Simulation summary

tetragonal CoSi<sub>2</sub> [I4/mcm], at 3 GPa / optB88-vdW / lowest Γ-point phonon frequency excluding acoustic modes (imaginary reported as negative) 177.7 cm-1
hexagonal close-packed Al, -1.6% uniaxial strain along [0001] / SevenNet-0 (machine-learned potential) (remark: without LO-TO splitting) / ω<sub>max</sub>(Γ) 243 cm-1
tetragonal Ag<sub>2</sub>ZnPbS<sub>4</sub> [I-4], -1.5% biaxial strain in the (001) plane, other dimensions held / r2SCAN50 / computed lowest direct bandgap 3.093 eV
zinc blende InBi / SCAN0 (remark: doubtful: the k-mesh, or the interpolation on it, may be too coarse) / computed bandgap 0.48 eV
hexagonal SrO [P6<sub>3</sub>/mmc] / PET-OMAD-S (machine-learned potential) / atomic volume 16.5 Å3/atom [lab value: SrO (Fm-3m): volume 17.19 Å³/atom (298 K, diffraction)]
CsKPdGe2 [P-6m2], +1% biaxial strain in the (10-10) plane / HSE06 / atomic volume 44.1 Å3/atom
TiTa3C2 [P3m1] / SevenNet-0 (machine-learned potential) (remark: doubtful: the cell is unstable against strain in DFT) / elastic modulus C<sub>44</sub> 54.69 GPa / Poisson's ratio (Voigt–Reuss–Hill average) 0.345 / polycrystalline longitudinal sound velocity 5.053 km/s / transverse wave speed c<sub>T</sub> in a polycrystalline solid 2.457 km/s / Debye temperature from elastic constants 342.8 K
tetragonal AgCuAl<sub>2</sub>Te<sub>4</sub> [I-4], +3% biaxial strain in the (100) plane, other dimensions held / PBEsol (remark: doubtful) / one-third of the trace of the high-frequency dielectric tensor 10.07 / mean long-wavelength refractive index 3.174
rhombohedral RbYSe<sub>2</sub> [R3m] / PET-OMat-S (machine-learned potential) / atomic volume 31.3 Å3/atom
tetragonal NiCoS<sub>2</sub> [P-4m2] / rev-vdW-DF2 / formation enthalpy -0.43 eV/atom
orthorhombic InAlPSb [P222<sub>1</sub>] / PBEsol / compression modulus 60 GPa
tetragonal YScIn<sub>2</sub>N<sub>4</sub> [P4/mmm] / RPA@r2SCAN / formation enthalpy -0.88 eV/atom
tetragonal Rh<sub>2</sub>Cu<sub>3</sub> [I4/mmm], at 16 GPa / PET-OMat-S (machine-learned potential) / lowest Γ-point phonon frequency excluding acoustic modes (imaginary reported as negative) 111.2 cm-1
cubic TiMnRhSn [F-43m] / PBEsol / lowest Γ-point phonon frequency excluding acoustic modes (imaginary reported as negative) 211.9 cm-1
tetragonal BeZnSe<sub>2</sub> [I-42d] / PBEsol+D3(BJ) (remark: doubtful: it includes the strain energy of another functional's geometry) / total energy with respect to the Pmn21 structure -8.62 meV/atom
tetragonal BaHgIn<sub>3</sub> [I-4m2] / LDA / electronic DOS in a window of about ±0.2 eV centered on the Fermi energy 0.379 states/eV per atom
ZnAlBO4 [I-4], +0.8% biaxial strain in the (001) plane / r2SCAN+D4 / lowest Γ-point phonon frequency excluding acoustic modes (imaginary reported as negative) 184.3 cm-1 / one-third of the trace of the high-frequency dielectric tensor 2.976 / mean long-wavelength refractive index 1.725 / n<sub>e</sub> − n<sub>o</sub> -0.009
rhombohedral CdIn<sub>4</sub>P<sub>4</sub>Se [R3m], +3.6% shear strain between [1-100] and [11-20] / GW (G0W0 from r2SCAN) / computed bandgap 1.10 eV
Cd3Zn3S2Se4 [P3m1] / r2SCAN / atomic volume 24.6 Å3/atom
rhombohedral BaMgSe<sub>2</sub>O<sub>6</sub> [R-3] / HSE06 / computed lowest direct bandgap 5.904 eV
AuInAg2 [P4/mmm] / PBEsol (remark: without LO-TO splitting) / ω<sub>max</sub>(Γ) 151 cm-1
orthorhombic PrCoCuB<sub>2</sub> [F222] / PBEsol / D<sub>calc</sub> 7.724 g/cm³ / mean nearest-neighbor separation 2.203 angstrom / mean nearest-neighbour (NN) distance of cobalt for a coordination number of 4 2.038 angstrom / mean nearest-neighbour (NN) distance of copper for a coordination number of 4 2.038 angstrom
rutile MoO2 [P42/mnm], +3.6% shear strain between [110] and [001] / vdW-DF (remark: doubtful: the run may have ended in a false, metastable or unconverged electronic or spin state) / net spin moment 0.00 Bohr magnetons per atom
tetragonal Sc<sub>2</sub>InAlN<sub>4</sub> [P4mm] / PBEsol / formation enthalpy -1.21 eV/atom